As measured, AlSb (F-43m) has a formation enthalpy of -12.034 kcal/mol (298 K). Calculations on wurtzite AlSb [P63mc] with HSE06+D3 yield an E_f of -0.17 eV/atom.
With DFT (r2SCAN), we obtain for Ba6TiNb4O18 [R-3m] (no spin) an E_f of -3.25 eV/atom.
Calculations on Ga₁₆Ag₁₅TlSe₂₄S₈ [No. 1] with hybrid DFT (HSE06) yield an E_f of -0.58 eV/atom.
With r2SCAN+rVV10, we obtain for NdTlS₂ [No. 166] an E_f of -1.69 eV/atom.
With hybrid DFT (HSE06), we obtain for Nb₂Ca₃O₈ [No. 88] an E_f of -3.03 eV/atom.
Calculations on Cs2NaGdBr6 [Fm-3m] with DFT (r2SCAN) yield an E_f of -2.09 eV/atom.
With DFT (r2SCAN), we obtain for trimolybdenum phosphide [No. 12] an E_f of -0.22 eV/atom.
With DFT (PBEsol), we obtain for GaCuTi₂ [No. 123] an E_f of -0.31 eV/atom.
Calculations on IrFeCuS₄ [No. 74] with DFT (r2SCAN) yield an E_f of -0.47 eV/atom.
With r2SCAN+rVV10, we obtain for ScV3O9 [C2/c] an E_f of -2.79 eV/atom.
Calculations on SnInPd₃Se₂ [No. 166] with r2SCAN+rVV10 yield an E_f of -0.46 eV/atom.
Calculations on SnCu₂Se₂S [No. 9] with DFT (r2SCAN) yield an E_f of -0.36 eV/atom.
With r2SCAN+rVV10, we obtain for Sc3Te2S2 [C2/m] an E_f of -1.81 eV/atom.
Calculations on InBi₃O₇ [No. 20] with hybrid DFT (HSE06) yield an E_f of -1.01 eV/atom.
Calculations on Sn₈ZnCd₇Cu₁₆S₃₂ [No. 121] with r2SCANh yield an E_f of -0.57 eV/atom.
With DFT (r2SCAN), we obtain for Rh₃LuB [No. 221] an E_f of -0.85 eV/atom.
Calculations on YLa₇Rb₂₄Sb₁₆O₄₈ [No. 164] with DFT (r2SCAN) yield an E_f of -2.14 eV/atom.
Calculations on CrV₅ [No. 65] with DFT (r2SCAN) yield an E_f of 0.01 eV/atom.
With r2SCANh, we obtain for TlAg7Cd16Ga8S32 [Cm] an E_f of -0.75 eV/atom.
In experiments on GaPt (P213), the formation enthalpy is -115 kJ/mol (give or take 0.024, by direct synthesis calorimetry). With DFT (r2SCAN), we obtain for GaPt [No. 198] an E_f of -0.68 eV/atom.
With DFT (r2SCAN), we obtain for PtMg₂Sm [No. 63] an E_f of -0.75 eV/atom.
Experimentally, NiBi3 (Pnma) has a formation enthalpy of -8.001 kJ/mol, or -0.02073 eV/atom (298.15 K, solution calorimetry in liquid Bi). With r2SCAN+rVV10, we obtain for NiBi3 [Im-3] an E_f of 0.01 eV/atom.
With DFT (r2SCAN), we obtain for Zr2Fe2Ni5 [C2/m] an E_f of -0.32 eV/atom.
With DFT (r2SCAN), we obtain for V₂TiSe₄ [No. 12] an E_f of -1.14 eV/atom.